DFT results

crystal  space group  system  functional  remark  result  lab value
HfSiC2  P63mc  -  DFT-r2SCAN  -  formation enthalpy -0.13 eV per atom  -
orthorhombic Al$_{3}$CuPtTi  Amm2, No. 38  pressurized to 3 GPa  EAM (force field)  doubtful: it relaxed to a cell whose proportions differ from the given one's by over 8%  mean atomic volume 15.0 Å³/atom  -
orthorhombic ZnPbSTe  Pmmn, No. 59  -  PET-OMAD-S (machine-learned potential)  without LO-TO splitting  highest optical phonon frequency at Γ 180 cm⁻¹  -
InAl2P2As  Imm2  -  DFT-r2SCAN  -  calculated E$_{g}$^dir 1.567 eV  -
trigonal PtAs$_{2}$  P$\bar{3}$m1, No. 164  initial space group C2/m  rev-vdW-DF2  -  formation enthalpy -0.15 eV per atom  PtAs2 (Pa-3): formation enthalpy = -176 kJ/mol (give or take 0.051, at 298 K, from decomposition pressures by torsion effusion)
orthorhombic MgNa$_{2}$Se$_{2}$  Ibam, No. 72  -2.4% uniaxial deformation along [001]  PBE0  -  calculated E$_{g}$^dir 3.828 eV  -
rhombohedral InAuSTe  R3m, No. 160  pressurized to 1.5 GPa  DFT-PBE  -  mean atomic volume 28.4 Å³/atom  -
TlO4Cl  F-43m  +1.5% biaxial strain in the (001) plane  DFT-HSE06  -  calculated E$_{gap}$ 6.25 eV  -
triclinic ordered Si$_{0.5}$Ge$_{0.5}$O$_{2}$  P1, No. 1  ordered, space group P1, 62% unlike pairs  SCAN  doubtful: it includes the strain energy of another functional's geometry  relative energy E$_{rel}$ (reference: P21 ordering) -13.71 meV atom⁻¹  -
orthorhombic WCdMg$_{2}$Se$_{6}$  Imm2, No. 44  -  TPSS  doubtful: it includes the strain energy of another functional's geometry  formation enthalpy -0.47 eV per atom  -
orthorhombic TaWMo$_2$P$_4$  Amm2  (001) plane strained biaxially by +1%  DFT-r2SCAN  -  lattice parameter a 3.285 angstrom; cell parameter along the b axis 6.502 angstrom; c-axis length 11.20 angstrom; mass per unit volume 9.445 g/cm3; average distance from each atom to its closest neighbor 2.473 angstrom; minimum first-shell coordination distance d$_{min}$ of P 2.463 angstrom  -
grattarolaite (Fe$_{3}$PO$_{7}$)  -  -  DFT-PBEsol  not the ground state  largest on-site spin moment 4.098 μB  ordered moment = 4.14 μB (rhombohedral, for Fe, neutron powder diffraction)